First-principles data

According to HSE06+D3, C4H5N3O2 in P1, No. 1 (at 8 GPa) has a mean atomic volume of 7.4 Å^3/atom. When C4H5N3O2 (P1) at ambient pressure is measured, the volume is 9.69 Å³/atom (105 K, diffraction).